Simulation summary

LDA run on Si2GeC (P63mc), +4.5% biaxial strain in the (0001) plane, other dimensions held finished: electronic DOS g(E_F) = 0.172 states/eV per atom, strain energy = 43.12 meV per atom, mean biaxial stress (tension positive) = 9.686 GPa
PBEsol run on magnesium mercury selenide MgHgSe2 (R3m), 4.5 GPa finished: a-axis length = 4.197 Å, lattice parameter c = 20.03 Å, volumetric mass density = 6.242 g/cm^3, ⟨d_NN⟩ = 2.530 Å, average nearest-neighbor distance at the 4-coordinate Hg site = 2.591 Å
LDA run on MnCoFe2 intermetallic (C2/m) finished: total magnetic moment per atom = 0.00 Bohr magnetons per atom
PBEsol run on cubic Y2O3 finished: mean atomic volume = 14.7 A^3/atom; vs experiment: volume = 14.87 Å³/atom (diffraction)
LAK run on SiO2 (Pna2_1), uniaxially strained by +0.8% along [001] finished: computed E_gap = 6.01 eV; vs experiment: unstrained SiO2 (amorphous, fused silica): band gap = 9.0 eV (298 K)
PBE+D3 run on ZnHgSeTe (Pmm2), +0.5% biaxial strain in the (100) plane finished: mean atomic volume = 28.7 A^3/atom
PBEsol run on LiH2OCl (Cmcm) finished: ΔH_f = -1.44 eV per atom; vs experiment: formation enthalpy = -712.5 kJ/mol (powder, 298.15 K, National Bureau of Standards evaluation of thermochemical measurements)
LDA run on hafnium zirconium titanium oxide Hf2ZrTiO8 (C2/m) finished: computed direct band gap = 1.918 eV
HSE06 run on hexagonal La2O3 (P-3m1) finished: computed E_gap = 5.38 eV; vs experiment: band gap = 6.0 eV
RPBE run on barium calcium gold silicide BaCaAu2Si2 (Pmm2) finished: mean atomic volume = 26.0 A^3/atom
PBE run on zirconium manganese tin arsenide Zr10MnSnAs4 (I422) finished: mean atomic volume = 19.9 A^3/atom
PW91 run on Mg6S3SeTe2 (P3m1) finished: electron effective mass = 0.23 m₀
PET-OMat-S (machine-learned potential) run on HfFe3 intermetallic (R-3m) finished: mean atomic volume = 13.7 A^3/atom
PBE run on berlinite AlPO4 finished: a-axis length = 5.062 Å, lattice parameter c = 11.17 Å, volumetric mass density = 2.451 g/cm^3, ⟨d_NN⟩ = 1.574 Å; vs experiment: a = 4.948, c = 10.95 Å (trigonal alpha-berlinite (alpha-quartz type), powder XRD), density = 2.56 g/cm³ (trigonal, single crystal, 298 K)
PBE run on magnesium cadmium zinc oxide Mg2CdZn2O5 (R3m), under biaxial strain of +0.75% in the (10-10) plane finished: harmonic mean of the directional hole effective masses = 0.610 m₀, strain energy = 0.644 meV per atom, mean biaxial stress (tension positive) = 1.312 GPa
HSE06@PBE run on HfZrGeSiO8 (P-1) finished: computed E_gap = 3.32 eV